Simulation summary

- ScP2S4I (P4/mmm), at 3 GPa: SCAN density of states within about 0.2 eV of the Fermi energy 0.248 states/eV per atom
- Ti-Nb-Cu compound TiNbCu3 (I4mm, tetragonal), applied [110]–[001] shear of +0.75%: PBEsol average nearest-neighbour interatomic distance 2.545 Å, shortest Cu–neighbor distance in the first coordination shell 2.485 Å, longest Cu bond length in the first coordination shell 3.233 Å
- Ag2HgSiTe4 (I-42m, tetragonal): PBEsol (remark: without LO-TO splitting) highest phonon wavenumber at q = 0 (without LO–TO splitting) 341 1/cm
- barium zirconium titanium oxide Ba2ZrTiO6 (P4/mmm, tetragonal), at 8 GPa: rev-vdW-DF2 (remark: doubtful) hole eff. mass (directional harmonic avg.) 1.151 m₀
- Ni8CO (P4/mmm, tetragonal), under uniaxial strain of +2% in the [001] direction: PBEsol cell volume per atom 10.2 A^3/atom
- gamma-GaSe, ε_biax = +2% in the (0001) plane: r²SCAN+D3(BJ) cell volume per atom 25.1 A^3/atom [measured: unstrained GaSe (P63/mmc): volume = 24.24 Å³/atom (diffraction)]
- lead molybdenum oxide PbMoO3 (Pm-3m, cubic), at 20 GPa: WC cell volume per atom 11.7 A^3/atom
- scandium indium gallium nitride Sc2InGaN4 (Cmmm, orthorhombic): r²SCAN+rVV10 cell volume per atom 11.3 A^3/atom
- Fe3In2 (R-3m), -0.5% biaxial strain in the (0001) plane: vdW-DF-C09 density of states within about 0.2 eV of the Fermi energy 0.861 states/eV per atom, spin polarization near the Fermi level -47.22 %, largest atomic spin magnetic moment 1.997 Bohr magnetons
- zirconium titanium sulfide ZrTiS4 (P-4m2, tetragonal), at 2 GPa: GFN1-xTB (tight binding) cell volume per atom 18.2 A^3/atom
- GeSiO4 (Cmmm, orthorhombic), using the SnSiO4 cell parameters: GW (G0W0 from PBEsol) calculated minimum direct band gap 3.071 eV
- hafnium nickel silicide Hf3Ni2Si3 (Cmcm, orthorhombic), ε_biax = -3% in the (001) plane: PBEsol longest Ni bond length in the first coordination shell 2.356 Å, lattice strain Δd/d_0 of the (001) planes 2.364 %
- CrSbO4 (Cmcm, orthorhombic): AM05 (remark: not the ground state) total magnetic moment per atom 0.50 Bohr magnetons per atom
- potassium yttrium sulfide KYS2 (R-3m, rhombohedral), under uniaxial strain of +3% in the [1-100] direction: PBE wavenumber of the lowest-lying optical phonon at the Brillouin zone centre (negative if imaginary) 95.93 1/cm, average high-frequency dielectric constant 4.759, mean long-wavelength refractive index 2.182
- Mo-Fe-Al compound MoFeAl (I4mm, tetragonal): PET-OMat-S (machine-learned potential) formation energy per atom -0.22 eV/atom
- hafnium zirconium oxide HfZr3O8 (C2/c, monoclinic): HSE03 calculated energy band gap 5.49 eV
- Cu3BiP2Cl2 (Fmm2, orthorhombic), at 3 GPa: PBE lattice constant a 6.168 Å, b-axis lattice constant 8.557 Å, lattice constant c 11.98 Å, crystallographic density D_x 5.591 g/cc, average nearest-neighbour interatomic distance 2.317 Å, average nearest-neighbor distance at the 2-coordinate Bi site 2.790 Å
- Ir-Rh-Sn compound IrRh2Sn (I4/mmm, tetragonal), under uniaxial strain of +3.6% in the [001] direction, other dimensions fixed: LDA density of states within about 0.2 eV of the Fermi energy 1.255 states/eV per atom, average Fermi velocity 2.116 10⁵ m/s
- cubic CsSnBr3 (Pm-3m), -2% uniaxial strain along [110]: PET-OMat-S (machine-learned potential) E_strain 0.840 meV/atom, axial stress under uniaxial loading (tensile positive) -0.331 GPa
- KYPt2Bi2 (Pmm2): revPBE density of states within about 0.2 eV of the Fermi energy 0.300 states/eV per atom
- aluminum gallium zinc oxide AlGaZnO4 (R3m, rhombohedral), under uniaxial strain of +3% in the [11-20] direction: PBE+D3(BJ) calculated minimum direct band gap 1.659 eV
- tungsten vanadium silicide WVSi2 (Pmm2, orthorhombic), ε_biax = +2.4% in the (010) plane: PBEsol+SOC density of states within about 0.2 eV of the Fermi energy 0.621 states/eV per atom, average Fermi velocity 3.326 10⁵ m/s
- indium gallium aluminum selenide In3Ga4AlSe8 (P3m1, trigonal), under uniaxial strain of +1% in the [1-100] direction: PBE+D3(BJ) electron effective mass 0.10 m₀
- rock salt InN, ε_biax = +1.5% in the (001) plane: MACE-MPA-0 (machine-learned potential) E_strain 4.883 meV/atom, half-trace of the in-plane stress tensor (compression negative) 3.883 GPa
- Li-Mg-Pd-Cd compound LiMgPdCd (F-43m, cubic): r2SCAN cell volume per atom 16.8 A^3/atom
- MnBiS2Cl (C2/m, monoclinic), (001) in-plane biaxial strain of +3%, no out-of-plane cell relaxation: BLYP+U (remark: doubtful) hole eff. mass (directional harmonic avg.) 0.718 m₀
- indium aluminum antimonide InAl3Sb4 (Amm2, orthorhombic), under uniaxial strain of +2% in the [001] direction, other dimensions fixed: PBE hole eff. mass (directional harmonic avg.) 0.090 m₀, E_strain 2.703 meV/atom, axial stress under uniaxial loading (tensile positive) 1.372 GPa
- ZrGeSb (P4/nmm, tetragonal), applied [100]–[001] shear of +1.5%: PBE density of states within about 0.2 eV of the Fermi energy 0.365 states/eV per atom, E_strain 1.065 meV/atom, stress in shear 1.069 GPa
- Te (P3_121, trigonal): PBE C44 55.83 GPa, ν_H 0.263, v_L (polycrystal) 3.623 km/s, polycrystalline transverse sound velocity 2.055 km/s, Debye temperature Θ_D from the average sound velocity 210.0 K [measured: C44 = 32.7 GPa (single crystal), Poisson's ratio = 0.33 (hexagonal), longitudinal speed of sound = 2610 m/s, transverse speed of sound = 1.41 km/s (polycrystal, 98% dense, ultrasonic pulse-echo), Debye temperature = 153 K (low temperature limit)]
- β-CsCl, at 4 GPa: HSE06@PBE calculated energy band gap 6.33 eV [measured: CsCl (Pm-3m) at ambient pressure: band gap = 8.1 eV]
- Cr2PI (P3m1, trigonal): rev-vdW-DF2 density of states within about 0.2 eV of the Fermi energy 0.746 states/eV per atom, average Fermi velocity 1.376 10⁵ m/s
- thulium cobalt lead germanide Tm2CoPbGe (C2/m, monoclinic): PBE lattice constant a 10.58 Å, b-axis lattice constant 4.215 Å, lattice constant c 10.55 Å, β angle of the conventional unit cell 114.4 degrees